Crystal & Symmetry & Case & Method & Remark & Work function φ [eV] & lab value \\
\hline
Sn & - & (001) film, about 9 Å thick, with Bi for the outermost Sn & WC & doubtful & 3.86 & - \\
orthorhombic BiBr$_{2}$CrS$_{2}$ & Pmm2, No. 25 & isolated sheet, 2 layers thick & DFT-r2SCAN & doubtful & 6.58 & - \\
monoclinic CoNiSi$_{2}$(001) surface & P2$_{1}$, No. 4 & d$_{slab}$ = 13.3 Å & DFT (LDA) & - & 5.01 & - \\
tetragonal CuSe & P4/nmm, No. 129 & isolated sheet, 1-layer & r2SCAN+D3(BJ) & - & 5.89 & - \\
cubic B$_{12}$Sc(001) surface & Fm$\bar{3}$m, No. 225 & d$_{slab}$ = 3.7 Å & DFT-PBEsol & - & 5.91 & - \\
CoNiSi4 & P4/mmm & (101) surface, 12.3 Å film & DFT-PBE & - & 4.95 & - \\
HfNbCN & P3m1 & (11-20) surface, 9.3 Å film & DFT-PBE & - & 3.76 & - \\
hexagonal AsPtSr(11$\bar{2}$0) surface & P6$_{3}$/mmc, No. 194 & d$_{slab}$ = 4.2 Å & DFT (LDA) & - & 3.76 & - \\
rhombohedral AlNi(10$\bar{1}$0) surface & R$\bar{3}$m, No. 166 & d$_{slab}$ = 3.9 Å & DFT-PBEsol & - & 4.53 & AlNi (CsCl structure (B2), Pm-3m): work function = 4.81 eV ((110) face, photoemission low-energy cutoff) \\
TaMo4 & - & (0001) film, about 14 Å thick ({111} on the underlying cubic axes) & DFT-PBE & - & 3.94 & - \\
tetragonal CuO$_{4}$Sr$_{2}$(001) surface & I4/mmm, No. 139 & d$_{slab}$ = 6.2 Å & DFT-PBE & - & 3.80 & - \\
tetragonal AlMn$_{2}$Zn(110) surface & P4/mmm, No. 123 & d$_{slab}$ = 3.8 Å & DFT (LDA) & - & 4.28 & - \\
PtCu4 & - & (001) film, about 13 Å thick ({110} on the underlying cubic axes) & DFT-PBEsol & - & 4.40 & - \\
hexagonal Na$_{2}$Pt(10$\bar{1}$0) surface & P6$_{3}$/mmc, No. 194 & d$_{slab}$ = 4.2 Å & DFT-PBE & - & 2.00 & - \\
L12-ordered Fe$_{3}$Pt(111) surface & - & d$_{slab}$ = 6.5 Å & vdW-DF-cx & - & 4.72 & - \\
C49 Si$_{2}$Ti(001) surface & Cmcm, No. 63 & d$_{slab}$ = 5.3 Å & DFT (LDA) & - & 4.69 & Si2Ti (Fddd): work function = 3.95 eV \\
STi & - & (10$\bar{1}$0)-oriented slab, thickness ~8 Å, Te replacing the outermost S atoms & DFT-PBE & - & 3.99 & - \\
tetragonal CN$_{3}$Ti$_{4}$(110) surface & P4/mmm, No. 123 & d$_{slab}$ = 6.3 Å & DFT-r2SCAN & - & 3.01 & - \\
In & Fm-3m & (311) surface, 9.7 Å film & DFT (LDA) & - & 4.16 & In (I4/mmm): work function = 4 eV \\
NaCl-type LaSe(001) surface & - & d$_{slab}$ = 18.3 Å & DFT-PBEsol & - & 2.55 & - \\
tetragonal Fe$_{2}$Ni$_{3}$Pt(110) surface & P4/mmm, No. 123 & d$_{slab}$ = 3.6 Å & WC & - & 4.62 & - \\
tetragonal AuSe$_{2}$Tl(100) surface & I$\bar{4}$m2, No. 119 & d$_{slab}$ = 9.1 Å & DFT-PBEsol & doubtful: the cells may differ in a second way, such as a distortion that only some of them made, so their differences needn't come from the stated change & 4.62 & - \\
IrAl & - & (110) film, about 11 Å thick & DFT-PBEsol & - & 5.14 & - \\
monoclinic S$_{3}$SeSnTa & Pm, No. 6 & isolated sheet, 2 layers thick & r2SCAN+D3(BJ) & doubtful & 5.40 & - \\
graphite (C) & P6$_{3}$/mmc, No. 194 & isolated sheet, 2 layers thick & DFT-r2SCAN & - & 4.31 & C (single-layer graphene, P63/mmc): work function = 4.57 eV (monolayer) \\
B2 RuTi(110) surface & Pm$\bar{3}$m, No. 221 & d$_{slab}$ = 10.8 Å & DFT-PBEsol & - & 4.59 & - \\
dhcp Al(0001) surface & P6$_{3}$/mmc, No. 194 & d$_{slab}$ = 4.7 Å & DFT-PBEsol & - & 4.24 & Al (Fm-3m): work function = 4.26 eV \\
trigonal ReSSe & P$\bar{3}$m1, No. 164 & isolated sheet, 3 layers thick & r2SCAN+rVV10 & doubtful & 4.25 & - \\
orthorhombic GeNiRuSi(010) surface & Pmn2$_{1}$, No. 31 & d$_{slab}$ = 5.5 Å & DFT-PBEsol & - & 4.78 & - \\
orthorhombic AlGaTi$_{2}$(110) surface & Pmmm, No. 47 & d$_{slab}$ = 6.9 Å & vdW-DF-cx & - & 4.11 & - \\
tetragonal CaMn$_{2}$Pb$_{2}$(100) surface & I4/mmm, No. 139 & d$_{slab}$ = 6.8 Å & DFT-PBE & not the ground state & 3.46 & - \\
FeB-type HfSi(010) surface & Pnma, No. 62 & d$_{slab}$ = 3.8 Å & rev-vdW-DF2 & doubtful & 4.36 & - \\